Simulation summary

We ran WC on the Mo-Pt-Al compound MoPt3Al2 (P4/mmm) (in the MoRh3Al2 lattice) and found that its computed band gap is 0.00 eV. When Li2Ga2SeTe3 (C2) is calculated with PBE0+SOC, the computed band gap is 3.04 eV. We ran DFT-PBEsol on barium aluminum tantalate (Pmmm) (in the Pb2AlTaO6 lattice) and found that its computed band gap is 0.87 eV. We ran DFT (LDA) on Sn2Sb2STe4 (P-3m1) and found that its volume is 29.2 Å³/atom. We ran DFT-PBEsol on B1 strontia (+0.8% equibiaxial strain in (001)) and found that its volume is 17.1 Å³/atom. As measured, unstrained SrO (Fm-3m) has a volume of 17.01 Å³/atom (diffraction). When the iron titanium silicide Fe4TiSi3 (P4/mmm) is calculated with SevenNet-0 (machine-learned potential), the formation energy is -0.63 eV/atom. When the Ca-Hf-Ir compound CaHfIr (P4/nmm) is calculated with DFT-PBEsol, the bulk modulus is 75 GPa. When BaHBr2 (P2/m) is calculated with PET-OMat-S (machine-learned potential), the formation energy is -1.78 eV/atom. When Mo (P6/mmm) is calculated with DFT-r2SCAN, the lowest optical phonon at the zone centre (negative if imaginary) is -218.3 cm⁻¹. When Be2Si2P3Sb (C2) is calculated with DFT-PBEsol, the formation energy is -0.22 eV/atom. When the mercury zinc selenide Hg3ZnSe4 (I-42m) is calculated with DFT-HSE06, the computed band gap is 0.36 eV. When the Mg-La-Cu compound MgLa4Cu (P4/mmm) is calculated with PET-MAD-S 1.6 (machine-learned potential) (remark: doubtful: it relaxed to a cell whose proportions differ from the given one's by over 8%), the formation energy is -0.06 eV/atom. When low cristobalite (silicon dioxide) is calculated with DFT-PBEsol, the bulk modulus is 14 GPa. Experimentally, it has a bulk modulus of 16.4 GPa (α-cristobalite, 298 K, adiabatic). We ran MACE-MPA-0 (machine-learned potential) on the sodium tantalum bismuth oxide Na2TaBiO6 (R3) and found that its formation energy is -2.00 eV/atom. We ran PET-OMat-S (machine-learned potential) on the Y-Cu-Ag-Zn compound YCuAg3Zn2 (Fmm2) and found that its bulk modulus is 88 GPa. When Si5Sn (P3m1) is calculated with PET-OMAD-S (machine-learned potential), the bulk modulus is 75 GPa. When the Pd-Ni-Ga-Al compound PdNiGaAl (P4mm) is calculated with DFT-PBEsol, the elastic constant C13 is 157.2 GPa, the elastic constant C33 is 199.6 GPa, the elastic constant C44 is 86.60 GPa, the Drude plasma energy (mean over directions) is 7.152 eV, the Drude plasma energy (in the basal plane) is 7.222 eV and the Drude plasma energy (along c) is 7.009 eV. We ran DFT-HSE06 on Ba2SrWO6 (Fm-3m) and found that its lowest optical phonon at the zone centre (negative if imaginary) is -140.5 cm⁻¹. When AlB4N4P (R3m) is calculated with DFT-HSE06, the computed band gap is 0.44 eV. When AgZn4 (C2/m) is calculated with PET-MAD-S 1.6 (machine-learned potential), the formation energy is -0.01 eV/atom. We ran DFT-PBEsol on the magnesium cadmium telluride MgCdTe2 (P-4m2) (under 1 GPa) and found that its lowest optical phonon at the zone centre (negative if imaginary) is 39.18 cm⁻¹, its mean lattice thermal conductivity at 300 K is 3.994 W/(m K), its lattice thermal conductivity across the c axis at 300 K is 4.084 W/(m K), its lattice thermal conductivity along the c axis at 300 K is 3.813 W/(m K) and its mean lattice thermal conductivity at 300 K with a single isotope of each element is 4.058 W/(m K). We ran DFT (LDA) on Pd2CuAs (Fm-3m) and found that its density of states within about 0.2 eV of the Fermi level is 0.406 states/eV per atom and its mean Fermi velocity is 6.526 10⁵ m/s. When the tantalum rhodium phosphide TaRhP (P-62m) is calculated with MACE-MPA-0 (machine-learned potential), the bulk modulus is 237 GPa. We ran DFT-r2SCAN on Mg2Zn3O5 (I-4m2) (at 6 GPa) and found that its volume is 11.4 Å³/atom.